When neutral V_Bi (site 1 of 3) in Sc2Bi3SbTe9 (P1) (relative to the pure elements, supercell of 30 atoms) is calculated with r²SCAN+D3(BJ)-ATM, the defect formation energy is 2.08 eV.
When a freestanding sheet of CaPS3 (R-3) (layer number N = 1) is calculated with HISS, the electron affinity is 3.51 eV.
When LaLu2NbO7 (Cmcm) is calculated with PBEsol (remark: doubtful: the cell and its end members may not have kept one structure), the excess enthalpy over a mechanical mixture of Cmcm La3NbO7 and Cmcm Lu3NbO7 is -39.73 meV atom⁻¹.
We ran PBEsol+SOC on Cs2NiPdC4N4Br2 (I4/mmm) and found that its net magnetization is 0.14 μ_B/atom.
When neutral V_Ga (next to 1 N) in Ga5AlN3P3 (Cm) (periodic cell with 36 atoms) is calculated with r²SCAN+rVV10, the theoretical largest spacing between adjacent energy levels near the Fermi level is 0.264 eV and the theoretical occupied-unoccupied gap is 0.000 eV.
When V5Co (Cmmm) is calculated with r2SCAN, the average DOS within approximately ±0.2 eV of the Fermi level is 0.899 states/eV per atom.
When a (100)-oriented Pd2Ge surface (I4/mmm) (d_slab = 13.9 Å) is calculated with r²SCAN+rVV10, the theoretical band gap is 0.00 eV.
We ran HSE06+D3(BJ) on B substituting for Se in beta-GaSe (P63/mmc) (1 in 16) and found that its theoretical largest spacing between adjacent energy levels near the Fermi level is 1.100 eV, its theoretical occupied-unoccupied gap is 0.000 eV and its max. atomic spin moment ms is 0.059 Bohr magnetons. Measurements on undoped GaSe (P63/mmc) find a band gap of 2.0 eV.
We ran HSE06 on a (001)-oriented film of RhPtPd4 (~13 Å thick, indexed on the ordered crystal's axes, outermost Pd replaced by Cu) (remark: doubtful) and found that its E_vac − EF is 4.71 eV.
We ran SevenNet-0 (machine-learned potential) on Cs2PtSSe (Imm2) and found that its G_VRH is 13.98 GPa, its polycrystalline Young's modulus (Hill) is 36.26 GPa and its Poisson's ratio (Hill) is 0.296.
When a (010)-oriented Hf6CN5 surface (Cmmm) (d_slab = 13.6 Å) is calculated with WC, the E_vac − EF is 2.12 eV.
When the (010) surface of CsBeBr3 (Cmc21) (7.1 Å film) is calculated with r2SCAN, the average nearest-neighbor distance ⟨dNN⟩ is 2.473 Å, the geometric slab thickness excluding atomic radii is 3.971 Å and the shortest interatomic distance is 2.145 Å.
We ran rVV10 on Li_Sn in 4H-stannic sulfide (P63mc) (site fraction 1/8) (remark: doubtful: the moment doesn't fit the electron count, so bands are partly filled on this k-mesh) and found that its net μ_spin per cell is 2.375 Bohr magnetons and its max. atomic spin moment ms is 0.314 Bohr magnetons.
We ran optB88-vdW on Ca2Ag4Zn3Al (P-4m2) (remark: doubtful) and found that its average DOS within approximately ±0.4 eV of the Fermi level is 0.424 states/eV per atom.
When NaMoF6 (Fm-3m) is calculated with PBEsol, the net magnetization is 0.12 μ_B/atom.
We ran SCAN+rVV10 on Cs2IrClBr5 (I4mm) and found that its net magnetization is 0.11 μ_B/atom.
When neutral V_Ge (next to 2 Ge and 8 Ti) in Ti4WGe3 (C2/c) (periodic cell with 32 atoms) is calculated with HSE06, the average DOS within approximately ±0.4 eV of the Fermi level is 0.528 states/eV per atom.
When the (11-20) surface of HfZrCN (P3m1) (4.8 Å film) is calculated with AM05 (remark: doubtful: it includes the strain energy of another functional's geometry), the surface energy is 3.12 J/m2.
When Sc substituting for Ge in Cu2ZnGeTe4 (I-42m) (1 in 4) is calculated with r²SCAN+D3(BJ), the theoretical occupied-unoccupied gap is 0.000 eV.
We ran r²SCAN+D3(BJ) on the (11-20) surface of AgInSe2 (R3m) (4.3 Å film) and found that its electron affinity is 3.89 eV.
When neutral V_Ti (site 3 of 3) in TaTi5O12 (C2/m) (relative to the pure elements, supercell of 36 atoms) is calculated with PBEsol, the defect formation energy is 9.46 eV.
We ran PBEsol on a (110)-oriented CrMn2Ga surface (P4/mmm) (d_slab = 4.0 Å) (remark: doubtful) and found that its E_vac − EF is 4.81 eV.
We ran PBEsol on neutral N_i in HfRu2FeC (P4/mmm) (relative to the pure elements, supercell of 30 atoms) and found that its defect formation energy is 0.71 eV.
We ran HSE06 on Bi_Cu (4-fold site) in dolerophanite (Cu2SO5) (Bi doping level: 12.5%) (remark: doubtful) and found that its theoretical largest spacing between adjacent energy levels near the Fermi level is 1.576 eV, its theoretical occupied-unoccupied gap is 1.576 eV, its net μ_spin per cell is 2 Bohr magnetons and its max. atomic spin moment ms is 0.763 Bohr magnetons.